When Pr24Mg7Ir (P4/mmm) is calculated with DFT-r2SCAN, the ΔEf is -0.03 eV/atom.
We ran DFT-r2SCAN on Pd2PtP (Pnma) and found that its ΔEf is -0.44 eV/atom.
We ran r2SCAN+rVV10 on PtCr2O8 (C2/m) and found that its ΔEf is -1.39 eV/atom.
When Mg16Co15PtGe16 (I-42m) is calculated with DFT-r2SCAN, the ΔEf is -0.23 eV/atom.
When Sr3PbF8 (I4/mmm) is calculated with r2SCAN+rVV10, the ΔEf is -3.86 eV/atom.
We ran DFT-r2SCAN on NbPd6In (P4/mmm) and found that its ΔEf is -0.50 eV/atom.
When NaCl-type gallium nitride is calculated with r2SCANh, the ΔEf is -0.20 eV/atom. When GaN (P63mc) is measured, the formation enthalpy is -130 kJ/mol (a quantity whose measured values have been debated).
We ran r2SCAN+rVV10 on Sc5Co4Ag (P4/mmm) and found that its ΔEf is -0.30 eV/atom.
We ran r2SCANh on In7SbSi8O28 (C2) and found that its ΔEf is -2.48 eV/atom.
When chalcopyrite NaPN2 (I-42d) is calculated with r2SCAN+rVV10, the ΔEf is -0.86 eV/atom.
We ran r2SCAN+rVV10 on Gd2Os (Pnma) and found that its ΔEf is -0.12 eV/atom.
We ran r2SCAN+U on HoFeO3 (Pnma) and found that its ΔEf is -2.91 eV/atom. When it is measured, the formation enthalpy is -1389 kJ/mol, or -2.879 eV/atom (compiled experimental thermochemistry).